Calculated properties

When B<sub>2</sub>S<sub>2</sub>O<sub>9</sub> (space group No. 5) (+1.5% (001) biaxial strain, out-of-plane dimension fixed) is calculated with r2SCANh, the theoretical E<sub>g</sub> (direct) is 9.036 eV.
When AuBr<sub>3</sub> (space group No. 14) (in the unit cell of AuCl<sub>3</sub>) is calculated with HSE06+D3(BJ), the theoretical E<sub>g</sub> (direct) is 1.236 eV.
We ran SCAN+rVV10 on C<sub>20</sub>H<sub>8</sub>S<sub>2</sub> (space group No. 14) (at p = 3 GPa) and found that its theoretical E<sub>g</sub> (direct) is 2.017 eV.
When 2H-MoTe<sub>2</sub> (biaxially strained by +0.75% in the (11-20) plane) is calculated with r2SCAN+rVV10, the theoretical E<sub>g</sub> (direct) is 1.070 eV. Experimentally, unstrained MoTe2 (P63/mmc) has a smallest direct gap of 1.03 eV (room-temperature photoluminescence).
We ran optB86b-vdW on ZrSSe (space group No. 31) and found that its theoretical E<sub>g</sub> (direct) is 0.748 eV.
When Ge<sub>3</sub>SeTe<sub>2</sub> (space group No. 59) (+2.4% [100] uniaxial strain) is calculated with DFT-HSE06, the theoretical E<sub>g</sub> (direct) is 0.761 eV.
When In<sub>3</sub>Al<sub>2</sub>Sb<sub>2</sub>As<sub>3</sub> (space group No. 44) (biaxially strained by +2% in the (010) plane) is calculated with DFT-HSE06, the theoretical E<sub>g</sub> (direct) is 0.527 eV.
When zinc-blende SiC (biaxially strained by +1% in the (111) plane) is calculated with PBE0, the theoretical E<sub>g</sub> (direct) is 6.450 eV. As measured, unstrained SiC (cubic, F-43m) has a smallest direct gap of 6.0 eV (300 K).
When Pb<sub>4</sub>CdS<sub>3</sub>Se<sub>2</sub> (space group No. 139) (+2.4% axial strain along [001] at fixed cross-section) is calculated with GW (G0W0@r2SCAN), the theoretical E<sub>g</sub> (direct) is 1.145 eV.
We ran HSE06+D3(BJ) on C3H5F5NNb (space group Pna21) and found that its theoretical E<sub>g</sub> (direct) is 6.364 eV.
We ran B3LYP on YbOCl (space group No. 166) (-3% axial strain along [11-20] at fixed cross-section) (remark: 4f levels left out) and found that its theoretical E<sub>g</sub> (direct) is 6.990 eV.
We ran HSE12s on SO<sub>2</sub> (space group No. 41) (at p = 3 GPa) and found that its theoretical E<sub>g</sub> (direct) is 5.099 eV and its hole effective mass (harmonic mean over directions) is 1.548 m0.
When TlNa<sub>2</sub>Bi (space group No. 59) is calculated with DFT-r2SCAN, the theoretical E<sub>g</sub> (direct) is 0.654 eV.
When MgZn<sub>3</sub>SSe<sub>3</sub> (space group No. 156) is calculated with DFT-HSE06, the theoretical E<sub>g</sub> (direct) is 2.769 eV.
We ran DD-r2SCANH on Al<sub>3</sub>NO<sub>7</sub> (space group No. 160) and found that its theoretical E<sub>g</sub> (direct) is 6.060 eV.
We ran DFT-HSE06 on Cd4MgHgBe2Te8 (space group Imm2) (+1.2% shear strain between [001] and [010]) and found that its theoretical E<sub>g</sub> (direct) is 1.688 eV, its hole effective mass (harmonic mean over directions) is 0.274 m0, its elastic strain energy is 0.346 meV/atom and its tangential stress is 0.296 GPa.
When Cu<sub>2</sub>Bi<sub>2</sub>ZrO<sub>4</sub>SeS (space group No. 63) is calculated with DFT-PBEsol, the theoretical E<sub>g</sub> (direct) is 0.700 eV.
We ran DFT-r2SCAN on Zn<sub>5</sub>In<sub>2</sub>S<sub>8</sub> (space group No. 119) (-1.6% [110] uniaxial strain) and found that its theoretical E<sub>g</sub> (direct) is 2.067 eV. Measurements on unstrained Zn5In2S8 (P3m1) find a band gap of 2.88 eV (powder, diffuse reflectance).
When SrCaY4O8 (space group Amm2, no. 38) (-1.2% biaxial strain parallel to (001)) is calculated with DD-r2SCANH, the theoretical E<sub>g</sub> (direct) is 5.719 eV.
When Co4P4Se3S (space group R3) (on the lattice of Rh4P4Se3S) is calculated with evGW0@PBEsol, the theoretical E<sub>g</sub> (direct) is 1.475 eV.
When RbPbRhF<sub>6</sub> (space group No. 216) (in the unit cell of RbBaRhF<sub>6</sub>) is calculated with WC, the theoretical E<sub>g</sub> (direct) is 1.652 eV.
When Pb<sub>3</sub>SnS<sub>2</sub>Se<sub>2</sub> (space group No. 25) (+0.5% [100] uniaxial strain) is calculated with DFT-HSE06, the theoretical E<sub>g</sub> (direct) is 0.386 eV.
When Ge<sub>2</sub>BiSbSe<sub>6</sub> (space group No. 8) (in the unit cell of Ge<sub>2</sub>BiSbTe<sub>6</sub>) is calculated with DFT-HSE06, the theoretical E<sub>g</sub> (direct) is 1.637 eV.
We ran DFT-r2SCAN on Sb<sub>7</sub>O<sub>5</sub>F<sub>11</sub> (space group No. 5) (at p = 5 GPa) and found that its theoretical E<sub>g</sub> (direct) is 4.144 eV.